Computed values

| Compound | Symmetry | Case | Method | Remark | Result | expt. |
|---|---|---|---|---|---|---|
| PdAg4Cd2Au | R-3m | - | DFT-PBE | - | mean atomic volume 18.2 Å3/atom | - |
| Pd3Ni5 | Pm, No. 6 | biaxial ε∥ = +2.4%, (001) plane | MEAM (force field) | - | strain energy Es 14.87 meV atom⁻¹; average in-plane stress (tensile positive) 7.336 GPa | - |
| BaCaZr2O6 | P4/mmm | - | HSEsol | - | computed direct gap Eg,dir 5.114 eV | - |
| CuO | P42/mmc | +0.75% biaxial strain in the (001) plane | PET-OMAD-S (machine-learned potential) | - | strain energy Es 0.602 meV atom⁻¹; average in-plane stress (tensile positive) 1.194 GPa | - |
| Sc3InN4 | C2/m, No. 12 | biaxial ε∥ = +2%, (001) plane | SevenNet-0 (machine-learned potential) | - | strain energy Es 9.188 meV atom⁻¹; average in-plane stress (tensile positive) 6.092 GPa | - |
| Y2CuGa8 | P4/mmm | - | DFT-PBE | - | density of electronic states g(E) within roughly 0.4 eV on either side of the Fermi level 0.386 states/eV per atom | - |
| VNbO4 | I-4m2, No. 119 | - | SCAN | - | density of electronic states g(E) within roughly 0.2 eV on either side of the Fermi level 0.185 states/eV per atom; spin polarization near EF 77.74 %; largest atomic spin magnetic moment 1.777 μ_B | - |
| CrSeTe | P3m1 | +2.25% shear strain between [0001] and [11-20] | optB88-vdW | - | net magnetic moment μ 0.80 μB/atom | - |
| Mg2ZnO3 | C2/m, No. 12 | biaxial ε∥ = -1%, (010) plane | DFT-PBE | - | longest Zn–X distance (X = first-shell neighbor) 2.167 Å; strain perpendicular to the (010) plane 0.587 % | - |
| WZrS4 | P-6m2, No. 187 | - | PBE+D3(BJ) | doubtful: the k-mesh, or the interpolation on it, may be too coarse | density of electronic states g(E) within roughly 0.2 eV on either side of the Fermi level 0.179 states/eV per atom | - |
| SnGeTe2 | Cm, No. 8 | - | DFT-HSE06 | doubtful: it includes the strain energy of another functional's geometry | energy relative to the C2/m ordering -34.08 meV atom⁻¹ | - |
| PbSiGe2 | P-4m2, No. 115 | biaxial ε∥ = -1%, (001) plane | DFT-r2SCAN | - | density of electronic states g(E) within roughly 0.2 eV on either side of the Fermi level 0.064 states/eV per atom; strain energy Es 1.842 meV atom⁻¹; average in-plane stress (tensile positive) -1.048 GPa | - |
| CdMg3O4 | P-4m2, No. 115 | - | PBEsol+D3 | - | computed direct gap Eg,dir 1.678 eV | - |
| ZrVSe4 | Pc | - | SevenNet-l3i5 (machine-learned potential) | doubtful: it relaxed to a cell whose proportions differ from the given one's by over 8% | mean atomic volume 21.4 Å3/atom | - |
| PbTiCO | P3m1, No. 156 | - | rev-vdW-DF2 | without LO-TO splitting | highest optical phonon frequency at Γ 574 cm^-1 | - |
| STO | R3m, No. 160 | - | DFT-PBEsol | - | cell parameter a 5.511 Å; unit-cell parameter c 6.755 Å; density ρ 5.144 g/cm3; average nearest-neighbor distance 2.070 Å | SrTiO3 (Pm-3m): density = 5.13 g/cm³ (synthetic) |
| Hf2ZrCP | R3m, No. 160 | - | WC | - | computed band gap Eg 0.00 eV | - |
| Pd3Ni3Sn2 | Pmm2, No. 25 | - | SevenNet-l3i5 (machine-learned potential) | - | VRH shear modulus G 33.69 GPa; VRH-averaged elastic modulus E 94.25 GPa; ν_VRH 0.399; longitudinal wave speed cL in a polycrystal 4.447 km s⁻¹; polycrystalline transverse sound velocity 1.825 km s⁻¹; θD^el 249.2 K | - |
| NbW2Mo | Pmmm | +3.38% shear strain between [100] and [001] | DFT-PBEsol | - | density of electronic states g(E) within roughly 0.2 eV on either side of the Fermi level 0.425 states/eV per atom; mean carrier speed at the Fermi energy 7.647 10⁵ m/s; strain energy Es 5.340 meV atom⁻¹; shear stress τ 3.380 GPa | - |
| niobium subcarbide | P-3m1, No. 164 | biaxial ε∥ = +0.8%, (0001) plane | DFT-PBE | - | mean atomic volume 14.3 Å3/atom | - |
| Ru2CoAl3 | Pmmm | - | DFT-PBE | - | lowest Γ-point phonon frequency excluding acoustic modes (imaginary reported as negative) 81.78 cm^-1 | - |
| SnGeSi10 | Cm | - | PET-OMat-S (machine-learned potential) | - | VRH shear modulus G 52.48 GPa; VRH-averaged elastic modulus E 128.1 GPa; ν_VRH 0.221; empirically estimated Vickers hardness 7.924 GPa; longitudinal wave speed cL in a polycrystal 6.981 km s⁻¹; polycrystalline transverse sound velocity 4.180 km s⁻¹ | - |
| zinc telluride | P63/mmc, No. 194 | at p = 1 GPa | DFT-PBEsol | - | density of electronic states g(E) within roughly 0.2 eV on either side of the Fermi level 0.274 states/eV per atom; mean carrier speed at the Fermi energy 5.861 10⁵ m/s | - |
| cubic Mo4GaSe8 | - | biaxial ε∥ = +0.8%, (001) plane | DFT-PBE | doubtful | density of electronic states g(E) within roughly 0.4 eV on either side of the Fermi level 0.370 states/eV per atom | - |
| Ga2Al2Sb3As | R3m, No. 160 | - | TPSS | doubtful: it includes the strain energy of another functional's geometry | enthalpy of formation -0.16 eV/atom | - |
| cubic potassium niobium oxide | - | biaxial ε∥ = -2%, (001) plane | DFT-PBEsol | - | computed band gap Eg 1.55 eV | - |
| B1 zirconium mononitride | - | - | CHGNet 0.3.0 (machine-learned potential) | - | bulk modulus B0 220 GPa | bulk modulus = 248 GPa |
| K2MgHfO4 | C2/m | -2% uniaxial strain along [001] | PBE0@PBE | - | computed direct gap Eg,dir 6.321 eV | - |
| LiCNi3 | Pm-3m, No. 221 | - | DFT-PBE | - | enthalpy of formation -0.08 eV/atom | - |
| TaSbSe5 | I4mm, No. 107 | - | MACE-MPA-0 (machine-learned potential) | - | mean atomic volume 47.3 Å3/atom | - |
| Sc2InAl2N5 | Imm2 | Imm2 order with 37% unlike pairs | DFT-PBEsol | - | mean atomic volume 10.4 Å3/atom | - |
| SnGe5Si2 | R3m | - | DFT-r2SCAN | - | density of electronic states g(E) within roughly 0.2 eV on either side of the Fermi level 0.030 states/eV per atom | - |